ordered Mg₀.₅Zn₀.₅SiSb₁.₅P₀.₅ (No. 1), under uniaxial strain of -1.6% in the [001] direction / r²SCAN (remark: without LO-TO splitting) / highest phonon wavenumber at q = 0 (without LO–TO splitting): 440 cm^-1
NbFeSb (No. 216), ε_biax = -3% in the (001) plane, all other strains zero / M11 / theoretical minimum direct energy gap: 7.119 eV
orthorhombic Sb₂Se₃ (No. 62) / r²SCAN+rVV10 / cell parameter a: 12.03 Å / lattice parameter b: 3.991 Å / unit-cell edge length c: 11.57 Å / density: 5.742 g/cm³ / mean nearest-neighbour (NN) spacing: 2.645 Å; vs measured: a = 11.741, b = 3.962, c = 11.585 Å (orthorhombic, 40 K, Pnma setting, powder XRD, on the paper's own axes), density = 5.81 g/cm³ (orthorhombic)
GaBi (Fm-3m) / r²SCAN (remark: without LO-TO splitting) / highest phonon wavenumber at q = 0 (without LO–TO splitting): 105 cm^-1